HSE06 predicts that hexagonal ZnNb4SiC2 (space group No. 187) has a formation enthalpy of -0.58 eV/atom.

TASK gives SeO2 (space group P42/mbc) a calculated lowest direct band-gap energy E_dir of 4.797 eV.

HISS gives orthorhombic AlIn2BP4 (space group No. 38) a calculated lowest direct band-gap energy E_dir of 1.309 eV.

PBE0 predicts that orthorhombic Hg2Cd2SeTe3 (space group No. 25) has an atomic volume of 33.6 Å³ per atom.

HSE06 predicts that Au (space group Fm-3m) (+1.5% uniaxial strain along [001]) has a calculated energy band gap of 0.00 eV. As measured, unstrained Au (Fm-3m) has a band gap of 0 eV (a metal, no gap).

PET-OMAD-S (machine-learned potential) gives SrPdH4 (space group Immm) (+4.5% shear strain between [001] and [100]) (remark: without LO-TO splitting) a top zone-centre optical mode of 1920 cm^-1.

mBJ predicts that ferroelectric LN (at 12 GPa) has a calculated lowest direct band-gap energy E_dir of 4.409 eV. In the lab, LiNbO3 (R3c) at ambient pressure shows a smallest direct gap of 4.12 eV (optical absorption).

PBEsol+SOC predicts that Sc5SbAs4 (space group Immm) has an average DOS within approximately ±0.2 eV of the Fermi level of 0.166 states/eV per atom.

HSE06 predicts that monoclinic ZnCd2MgSO3 (space group No. 6) (+1.6% uniaxial deformation along [010], cell otherwise fixed) (remark: without LO-TO splitting) has a top zone-centre optical mode of 519 cm^-1.

TM predicts that CsNaSn2O3 (space group C2) has a hole effective mass mh* harmonically averaged over directions of 0.746 m_e.

PBEsol gives monoclinic ordered In0.75Al0.25As (space group No. 6) a frequency of the lowest Γ-point optical mode (negative values denote imaginary frequencies) of 39.29 cm^-1.

PBEsol predicts that Ga5P4As (space group Imm2) has a static relative permittivity of 13.2.

vdW-DF-C09 gives trigonal AlNaS2 (space group No. 164) a frequency of the lowest Γ-point optical mode (negative values denote imaginary frequencies) of 156.0 cm^-1.

r2SCAN+D3(BJ)-ATM gives tetragonal TaCs2OBrCl4 (space group No. 107) (remark: without LO-TO splitting) a top zone-centre optical mode of 927 cm^-1.

rev-vdW-DF2 gives hexagonal LiCaP (space group No. 194) (remark: without LO-TO splitting) a top zone-centre optical mode of 468 cm^-1.

HSE06 predicts that Sr2AsI (space group R-3m) (-1.5% uniaxial strain along [1-100]) has an atomic volume of 36.0 Å³ per atom.

PET-OMAD-S (machine-learned potential) predicts that monoclinic BiCu3Te4 (space group No. 12) has a frequency of the lowest Γ-point optical mode (negative values denote imaginary frequencies) of -26.31 cm^-1.

OFR2 gives orthorhombic InAgCu4 (space group No. 65) a formation enthalpy of 0.04 eV/atom.

HISS gives tetragonal Ni2IrTa3 (space group No. 123) an average DOS within approximately ±0.4 eV of the Fermi level of 0.659 states/eV per atom.

HSE06 predicts that tetragonal AGS (uniaxial strain ε = +2.4% along [110]) (remark: without LO-TO splitting) has a top zone-centre optical mode of 361 cm^-1. When unstrained AgGaS2 (I-42d) is measured, the highest zone-centre phonon is 368.3 cm⁻¹ (E(TO) mode).

PBEsol predicts that tetragonal Ga2InZr (space group No. 119) has a θD from elastic constants of 370.5 K.

PBEsol gives cubic Ni3Si (trinickel silicide) (space group No. 225) a frequency of the lowest Γ-point optical mode (negative values denote imaginary frequencies) of 195.6 cm^-1.

PBE0 predicts that CaBeF4 (space group I41/a) (+5.4% shear strain between [110] and [001]) has a calculated lowest direct band-gap energy E_dir of 11.13 eV, a strain energy per atom of 4.231 meV atom⁻¹ and a shear component of the stress tensor of 2.279 GPa.

r²SCAN predicts that orthorhombic Al2Ga3AsSb4 (space group No. 44) (uniaxial strain ε = +0.75% along [010]) has a calculated energy band gap of 0.62 eV.